{"compound": "InV3", "space_group": "Cmmm", "method": "HSE06", "remark": "doubtful: the cell is unstable against strain in DFT", "bulk modulus B_0 [GPa]": 154}
{"compound": "Pd2LaCaSb2", "space_group": "P-3m1", "method": "HSE06", "elastic stiffness coefficient c33 [GPa]": 73.27, "elastic stiffness coefficient c44 [GPa]": 30.51, "Voigt-Reuss-Hill Poisson ratio ν_VRH": 0.314, "polycrystalline P-wave velocity [km s⁻¹]": 3.929, "transverse elastic wave velocity in the polycrystal [km s⁻¹]": 2.046, "θ_D from the mean sound velocity [K]": 233.2}
{"compound": "ordered In0.6Al0.4P", "space_group": "I-4m2", "method": "HSE06", "theoretical energy gap [eV]": 2.03, "observed": "In0.6Al0.4P (alloy, P63mc): band gap 2.23 eV (nanostructure, 300 K, photoluminescence)"}
{"compound": "Cu3Au-type Ir3Sc", "method": "PET-OMAD-S (machine-learned potential)", "remark": "without LO-TO splitting", "highest-frequency Γ mode without LO–TO splitting [cm⁻¹]": 270}
{"compound": "Au2HPS4", "space_group": "P1", "system": "+1% (001) biaxial strain", "method": "SOGGA11-X", "theoretical energy gap [eV]": 4.91}
{"compound": "Al4V2Y", "space_group": "I4/mmm", "system": "same cell size and shape as YNb2Al4", "method": "LDA (VWN)", "electronic DOS in a window of about ±0.2 eV centered on the Fermi energy [states/eV per atom]": 0.667}
{"compound": "AgLu2P2O", "space_group": "C2/m", "method": "AM05", "remark": "doubtful: it includes the strain energy of another functional's geometry", "formation energy from the elements [eV atom⁻¹]": -1.64}
{"compound": "AgRuTiY", "space_group": "P4mm", "method": "PBEsol", "(ρλ)_ab [10⁻¹⁶ Ω m²]": 10.34, "product of resistivity and electron mean free path along the c direction [10⁻¹⁶ Ω m²]": 13.10, "Voigt-Reuss-Hill Poisson ratio ν_VRH": 0.341, "polycrystalline P-wave velocity [km s⁻¹]": 4.724, "transverse elastic wave velocity in the polycrystal [km s⁻¹]": 2.319, "θ_D from the mean sound velocity [K]": 295.4}
{"compound": "ordered Ba0.5Sr0.5Cl2", "space_group": "R-3m", "method": "vdW-DF3-opt1", "bulk modulus B_0 [GPa]": 37}
{"compound": "CaFe2Si2", "space_group": "I4/mmm", "system": "+2% uniaxial strain along [100], other dimensions held", "method": "r2SCAN", "lowest optical phonon frequency at Γ (imaginary shown as negative) [cm⁻¹]": 155.7}
{"compound": "SnPd2Lu", "space_group": "Fm-3m", "system": "under +2.25% shear between [001] and [110]", "method": "optPBE-vdW", "electronic DOS in a window of about ±0.2 eV centered on the Fermi energy [states/eV per atom]": 0.458, "mean Fermi velocity ⟨v_F⟩ [10⁵ m/s]": 5.759, "orientationally averaged unscreened plasma frequency [eV]": 4.880, "orientationally averaged ρλ figure of merit [10⁻¹⁶ Ω m²]": 13.56, "strain energy [meV per atom]": 0.996, "shear stress τ [GPa]": 0.798}
{"compound": "Zn4BeS4Te", "space_group": "R3m", "method": "evGW0@r²SCAN", "theoretical smallest direct gap [eV]": 1.756}
{"compound": "In2SiGeO6", "space_group": "P31m", "method": "LDA", "polycrystalline P-wave velocity [km s⁻¹]": 6.029, "transverse elastic wave velocity in the polycrystal [km s⁻¹]": 3.113, "θ_D from the mean sound velocity [K]": 433.5}
{"compound": "K2Li2TiSe4", "space_group": "C222", "method": "SevenNet-0 (machine-learned potential)", "lowest optical phonon frequency at Γ (imaginary shown as negative) [cm⁻¹]": 23.36}
{"compound": "Mo3CP2", "space_group": "R32", "method": "PET-OMAD-S (machine-learned potential)", "Voigt–Reuss–Hill shear modulus [GPa]": 134.4, "Hill Young's modulus E_H [GPa]": 342.9, "ω_max(Γ) of the simulation cell [cm⁻¹]": 476.2, "mixing enthalpy with respect to P-6m2 MoP and P-6m2 MoC [meV per atom]": 170.7, "Voigt-Reuss-Hill Poisson ratio ν_VRH": 0.276, "polycrystalline P-wave velocity [km s⁻¹]": 7.455}
{"compound": "HgZn2CdSeTe3", "space_group": "Cm", "system": "+2% biaxial (001) strain at constant perpendicular cell length", "method": "HSE06", "theoretical energy gap [eV]": 1.04}
{"compound": "Mg2ZnCu2O5", "space_group": "Imm2", "system": "on the lattice of Mg2ZnCd2O5", "method": "r2SCAN", "electronic DOS in a window of about ±0.2 eV centered on the Fermi energy [states/eV per atom]": 0.373, "spin polarization ratio near the Fermi energy [%]": -99.84, "highest spin magnetic moment among all atomic sites [μ_B]": 0.630}
{"compound": "Pd2CaPSi", "space_group": "I4mm", "method": "r²SCAN+rVV10", "electronic DOS in a window of about ±0.2 eV centered on the Fermi energy [states/eV per atom]": 0.412}
{"compound": "Al2BaSe2Te2", "space_group": "Cccm", "system": "+1% [100] uniaxial strain", "method": "r²SCAN+D4+SOC", "cell volume per atom [Å^3/atom]": 32.6}
{"compound": "AgAuBaGe2", "space_group": "I-4m2", "method": "r2SCAN", "product of resistivity and electron mean free path along the c direction [10⁻¹⁶ Ω m²]": 11.69}
{"compound": "TiNbWN3", "space_group": "Cm", "method": "BLYP", "electronic DOS in a window of about ±0.2 eV centered on the Fermi energy [states/eV per atom]": 0.140}
{"compound": "zincblende CdTe", "system": "under +0.75% shear between [110] and [001]", "method": "LDA", "theoretical smallest direct gap [eV]": 0.626, "observed": "unstrained CdTe (zinc blende, F-43m): band gap 1.5 eV"}
{"compound": "Zn2CuSi", "space_group": "Pmm2", "method": "PET-OMAD-S (machine-learned potential)", "formation energy from the elements [eV atom⁻¹]": 0.09}
{"compound": "C15 NbCo2", "space_group": "Fd-3m", "system": "+2% biaxial strain in the (001) plane", "method": "r2SCAN", "cell volume per atom [Å^3/atom]": 12.7, "observed": "unstrained NbCo2 (Fd-3m): volume 12.95 Å³/atom (diffraction)"}